DFT results

We ran HSEsol on AlBNSb (#187) and found that its calculated band gap E$_{g}$ is 0.0 eV. When WMoS$_{4}$ (#187) is calculated with rev-vdW-DF2, the calculated band gap E$_{g}$ is 0.9 eV. In experiments on WMoS4 (alloy, P63/mmc), the band gap is 1.4 eV (photoluminescence at ambient conditions). We ran PW91 on YScN$_{2}$ (#123) (remark: doubtful: the gap is so narrow that the bands may be crossed or inverted) and found that its calculated band gap E$_{g}$ is 0.1 eV. We ran GW (G0W0@PBE) on W$_{2}$SSe$_{3}$ (#156) ((0001) plane strained biaxially by +0.75%) (remark: doubtful) and found that its calculated band gap E$_{g}$ is 1.4 eV. We ran SCAN on Ga$_{4}$PAsSb$_{2}$ (#8) ((001) plane strained biaxially by -2%) (remark: doubtful: so small a gap may close between the k-points) and found that its calculated band gap E$_{g}$ is 0.1 eV. When Ga$_{3}$V$_{3}$P$_{8}$ (#174) is calculated with r2SCAN+rVV10, the calculated band gap E$_{g}$ is 0.0 eV. When Ge$_{9}$Si (#119) (shear strain of +3.6% between the [001] and [100] directions) is calculated with HSE06, the calculated band gap E$_{g}$ is 0.5 eV. When RbH (rubidium hydride) (#225) (lattice parameters set to KH values) is calculated with HSE06@PBE, the calculated band gap E$_{g}$ is 3.7 eV.